HgZnSe2 in Pna21, #33; r²SCAN+D4; computed minimum direct band gap 0.542 eV
Ba2MgH6(111) slab in Fm-3m, #225, thickness t = 18.4 Å; hybrid DFT (HSE06); computed minimum direct band gap 3.562 eV
Ga3AlP3As(100) slab in Pmm2, #25, thickness t = 9.7 Å; WC; computed minimum direct band gap 1.331 eV
BaTeSe2(001) slab in C2/c, #15, thickness t = 7.2 Å; HSE12; computed minimum direct band gap 1.504 eV
SbBO3 in P-1, sheet, 4 layers; HSE06+D3(BJ); computed minimum direct band gap 4.816 eV
CaMgGe(100) slab in Pnma, #62, thickness t = 7.4 Å; hybrid DFT (HSE06); computed minimum direct band gap 0.227 eV
Ga5P2AsSb2(100) slab in Imm2, #44, thickness t = 8.1 Å; SG4; computed minimum direct band gap 0.542 eV
LiSrP in P63/mmc, #194; hybrid DFT (HSE06); computed minimum direct band gap 2.160 eV
Li4OBr2(100) slab in I4/mmm, #139, thickness t = 5.8 Å; DFT (PBEsol); computed minimum direct band gap 3.832 eV
SiTe in C2, sheet, 3 layers; DFT (LDA); computed minimum direct band gap 0.420 eV
KIrS2(11-20) slab in P-3m1, #164, thickness t = 14.7 Å; hybrid DFT (HSE06); computed minimum direct band gap 1.505 eV
TlSbO4 in Cmmm, #65; HSEsol; computed minimum direct band gap 1.157 eV
RhSbS in P213, (001) surface, 12.0 Å film; hybrid DFT (HSE06); computed minimum direct band gap 0.894 eV
Sc4BBr3Cl2(010) slab in C2/m, #12, thickness t = 3.6 Å; hybrid DFT (HSE06); computed minimum direct band gap 1.014 eV
Pb4SnSe5(100) slab in C2/m, #12, thickness t = 12.4 Å; HISS+SOC; computed minimum direct band gap 1.044 eV
Ga2Ge2O7 in C2/m; DFT (r2SCAN); computed minimum direct band gap 3.433 eV
Ge2STe(11-20) slab in R3m, #160, thickness t = 8.0 Å; revTPSS; computed minimum direct band gap 0.875 eV
Sr4SbBr5 in C2/m, #12; DFT (r2SCAN); computed minimum direct band gap 1.849 eV
BiSeI(010) slab in Pnma, #62, thickness t = 4.2 Å; HSE06@PBE; computed minimum direct band gap 2.858 eV; vs observed: BiSeI (Pnma): smallest direct gap 1.39 eV (film, room-temperature photoluminescence peak)
K2Li3Br5 in C2/m, (010) surface, 6.3 Å film; hybrid DFT (HSE06); computed minimum direct band gap 4.948 eV
GaAl3PSb3(11-20) slab in R3m, #160, thickness t = 4.2 Å; DFT (PBEsol); computed minimum direct band gap 1.632 eV
Pb2CdSeTe2(110) slab in C2/m, #12, thickness t = 8.3 Å; hybrid DFT (HSE06); computed minimum direct band gap 1.929 eV
Ca2LaSbO6(001) slab in P21/c, #14, thickness t = 8.2 Å; hybrid DFT (HSE06) (remark: doubtful: the cells may differ in a second way, such as a distortion that only some of them made, so their differences needn't come from the stated change); computed minimum direct band gap 4.516 eV
K2CdSnS4 in C2, #5; hybrid DFT (HSE06); computed minimum direct band gap 3.017 eV; directionally averaged hole effective mass (harmonic mean) 1.008 m₀
BaCF(010) slab in C2/m, #12, thickness t = 10.8 Å; HISS; computed minimum direct band gap 4.618 eV
Na3LaCl6 in R-3, #148; DFT (PBEsol); computed minimum direct band gap 4.734 eV
Ga2SSeTe(010) slab in Cm, #8, thickness t = 5.8 Å; hybrid DFT (HSE06); computed minimum direct band gap 2.720 eV
ullmannite-type IrSbSe(001) slab, thickness t = 6.2 Å; hybrid DFT (HSE06); computed minimum direct band gap 0.933 eV
LiLa2TaO6 in R-3, (11-20) surface, 11.3 Å film; hybrid DFT (HSE06) (remark: doubtful: the cells may differ in a second way, such as a distortion that only some of them made, so their differences needn't come from the stated change); computed minimum direct band gap 5.438 eV
Ge3As2P in C2/m; DFT (LDA); computed minimum direct band gap 0.390 eV
YInGaN3 in P21, (001) surface, 10.6 Å film; HSEsol; computed minimum direct band gap 2.218 eV
InGa2N2As(11-20) slab in P3m1, #156, thickness t = 5.3 Å; hybrid DFT (HSE06); computed minimum direct band gap 1.607 eV